First-principles data

Compound & Space group & Case & Functional & Remark & Result & measured \\
\hline
V2CGe & P63/mmc & - & rSCAN & - & volume per atom 11.7 A^3/atom & - \\
Y$_{2}$SeSCl$_{2}$ & Pmm2, No. 25 & - & HSE06+D3 & - & highest Γ-point phonon frequency of the simulation cell 277.6 cm⁻¹; mixing energy relative to YSCl and YSeCl in the Pmmn structure 10.56 meV/atom & - \\
ordered Ta$_{0.5}$Nb$_{0.5}$Co$_{3}$ & Fm-3m, No. 225 & ε$_{biax}$ = +3% in the (110) plane, all other strains zero & r2SCAN meta-GGA & - & ρ(300 K) 13.0 uOhm cm & - \\
alpha-cristobalite GeO2 & P41212 & - & WC & - & volume per atom 15.1 A^3/atom & GeO2 (P42/mnm): volume 9.21 Å³/atom (diffraction) \\
NbTi$_{3}$C$_{2}$Si$_{2}$ & Pmm2, No. 25 & - & r2SCAN meta-GGA & - & formation energy -0.34 eV/atom & - \\
Rb$_{2}$MgSiSe$_{4}$ & I-42m, No. 121 & lattice parameters set to Rb$_{2}$MgSiS$_{4}$ values & DD-RSH-CAM & - & calculated E$_{g}$^dir 4.603 eV & - \\
Ti$_{3}$NbNi$_{2}$ & P4/mmm, No. 123 & - & DFT (PBEsol) & without LO-TO splitting & top zone-centre optical mode 300 cm⁻¹ & - \\
NaAgAl$_{2}$S$_{2}$Te$_{2}$ & C2, No. 5 & - & r2SCAN+D3(BJ)-ATM & - & formation energy -0.89 eV/atom & - \\